First-principles data

According to DFT (LDA), ZnCd3Te4 (P-43m) (-3.6% uniaxial strain along [110]) has a volume of 31.1 Å³ per atom.
At the DFT (LDA) level, trigonal tellurium (P3_121) shows a volume of 32.1 Å³ per atom. Experimentally, it has a volume of 33.77 Å³/atom (diffraction).
According to PET-OMat-S (machine-learned potential), BaSr2Cl6 (P-6) has a volume of 27.5 Å³ per atom.
At the PBE+D3(BJ) level, TaWS3Se (P3m1) shows a volume of 18.7 Å³ per atom.
According to PBE+U, ScMn2F8 (I-42m) has a volume of 12.0 Å³ per atom.
At the DFT (PBE) level, Sr2ZrTiO6 (I4/m) (at 3 GPa) shows a volume of 13.1 Å³ per atom.
At the DFT (PBEsol) level, BaTaO3 (Pm-3m) ((001)-plane biaxial strain: -3%) shows a volume of 13.0 Å³ per atom.
According to MACE-MPA-0 (machine-learned potential), LaGeAs (I-4m2) has a volume of 24.3 Å³ per atom.
According to SevenNet-l3i5 (machine-learned potential), ordered Hf0.5Zr0.5GeO4 (I-4m2) has a volume of 12.0 Å³ per atom.
According to DFT (PBEsol), Cs2SnBrI5 (I4mm) ((001)-plane biaxial strain: +2.4%) has a volume of 42.8 Å³ per atom.
According to PBE+D3(BJ), WMoS3Se (P3m1) (-2.25% biaxial strain in the (0001) plane) has a volume of 17.2 Å³ per atom.
According to DFT (PBE), Ba3Ti2SnO9 (Cmmm) ((001)-plane biaxial strain: -3%) has a volume of 13.1 Å³ per atom.
At the RPBE level, magnesium peroxide (R-3m) shows a volume of 10.7 Å³ per atom.
At the PW91 level, ordered Sc2IrIn0.5Al0.5 (Pmmm) shows a volume of 19.1 Å³ per atom.
According to GFN1-xTB (tight binding), ScTi3N4 (Cmmm) has a volume of 9.3 Å³ per atom.
At the PBEsol+D3(BJ) level, KMgBi (P4/nmm) shows a volume of 30.7 Å³ per atom.
According to SevenNet-l3i5 (machine-learned potential), GeSnO4 (Cmmm) (-1.5% uniaxial strain along [010]) has a volume of 11.0 Å³ per atom.
At the PET-OMat-S+D3(BJ) (machine-learned potential) level, Cd2HgS3 (I-4m2) ((001)-plane biaxial strain: -1%) shows a volume of 25.3 Å³ per atom.
According to PBE+U, SrV2Ta2O9 (Cmc21) has a volume of 13.7 Å³ per atom.
At the PET-OMAD-S (machine-learned potential) level, ordered ZnS0.8Te0.2 (I-4m2) ((001)-plane biaxial strain: +0.5%) shows a volume of 20.9 Å³ per atom.
According to DFT (PBE), Ge9C (R3m) has a volume of 21.8 Å³ per atom.
At the DFT (PBEsol) level, ordered Sn0.5Si0.5O2 (P2_1/c) shows a volume of 9.8 Å³ per atom.
According to PET-MAD-S 1.6 (machine-learned potential), B1 calcium sulfide (at 3 GPa) has a volume of 22.2 Å³ per atom. Measurements on CaS (Fm-3m) at ambient pressure find a volume of 23.03 Å³/atom (diffraction).
According to DFT (PBEsol), Li4NbO4 (I4/m) has a volume of 10.5 Å³ per atom.